compound; symmetry; case; theory; remark; result; measured
Bi3SSe2; P-3m1; -; SCAN; -; calculated band-gap energy 0.00 eV; -
AgLaSTe; P21/c; -; DFT (LDA); -; formation energy per atom -1.34 eV/atom; -
CaNi2Zn3; P6/mmm; -; DFT-PBE; -; volume 15.9 Å³/atom; -
As; Pm-3m; -; PBE+D4; -; avg. Fermi velocity vF 16.35 10⁵ m/s; -
natrite (CNa2O3); -; biaxially strained by -1.5% in the (001) plane; revPBE+D3(BJ); -; calculated minimum direct band gap 4.566 eV; -
Li4N2Sr; I41/amd; biaxially strained by -1.5% in the (001) plane; DFT-PBEsol; doubtful; hole effective mass (harmonic mean over directions) 4.059 m0; -
Mo3N5Zr2; R-3m; using the Hf3Zr2N5 cell parameters; DFT (LDA); -; "mean NN distance 2.219 Å; ⟨dNN⟩ (Mo site, 6-fold coordination) 2.231 Å"; -
InLaPtSi2; Pmm2; +2% [100] uniaxial strain, lateral dimensions fixed; DFT-PBE; -; "mean NN distance 2.683 Å; d_min(Si–first shell) 2.441 Å; first-shell Si bond distance (max.) 2.732 Å"; -
CsInO2; P63/mmc; pressure: 8 GPa; DFT-PBE; -; hole effective mass (harmonic mean over directions) 0.886 m0; -
CdO4Zn3; P-4m2; -; PBE0@PBE; -; calculated band-gap energy 2.54 eV; CdO4Zn3 (alloy, P63mc): band gap = 2.46 eV (film, near-band-edge luminescence)
MoSeTe; -; sheet; DFT-PBE; -; average in-plane Young's modulus Y2D 88.26 N/m; -
Ag2Al3Cu2; I4mm; -; SevenNet-l3i5 (machine-learned potential); doubtful: it relaxed to a cell whose proportions differ from the given one's by over 8%; volume 15.2 Å³/atom; -
CrN4TiZr2; P2/m; -; DFT-PBE; -; ⟨dNN⟩ (Zr site, 6-fold coordination) 2.256 Å; -
Cs2F6MnRb; I4/mmm; -; PBE+U; -; "unit-cell edge length a 6.540 Å; unit cell dimension c 9.697 Å"; -
LiMoOS; R3m; pressure: 5 GPa; DFT-PBEsol; -; "density of states within about 0.2 eV of the Fermi energy 0.370 states/eV per atom; avg. Fermi velocity vF 4.724 10⁵ m/s"; -
Al3As3GaP; R3m; biaxially strained by -1% in the (0001) plane; DFT-PBE; -; calculated band-gap energy 1.25 eV; -
N4Nb3Ta; Pmm2; -; PET-MAD-S 1.6 (machine-learned potential); -; volume 10.9 Å³/atom; -
Ba3O9SnTi2; Cmmm; +2.4% uniaxial deformation along [100]; r²SCAN+D3(BJ)-ATM; -; calculated minimum direct band gap 2.703 eV; -
GaSe; I4/mcm; -; PET-OMAD-S (machine-learned potential); -; volume 22.3 Å³/atom; GaSe (P63/mmc): volume = 24.13 Å³/atom (diffraction)
AlAsIn2P2; Imm2; -; DFT-PBEsol; -; "density 4.454 g/cm^3; mean NN distance 2.441 Å; unit-cell edge length a 4.113 Å; b 12.28 Å; unit cell dimension c 5.810 Å; ⟨dNN⟩ (Al site, 4-fold coordination) 2.417 Å"; -
Ba3TaTi2O9; P4/mmm; -; DFT-PBE; -; "density of states within about 0.4 eV of the Fermi energy 0.188 states/eV per atom; near-EF spin polarization 18.20 %"; -
naquite (FeSi); -; biaxially strained by +1.6% in the (001) plane; GW (G0W0 from PBEsol); -; calculated band-gap energy 0.19 eV; unstrained FeSi (ε, B20, P213): band gap = 0.06 eV
Co2HfGe2; Pbcm; -; DFT-PBE; -; net spin moment 0.00 μ_B/atom; -
HfO6Sr2Ti; Amm2; -; MACE-MPA-0+D3(BJ) (machine-learned potential); -; formation energy per atom -3.49 eV/atom; -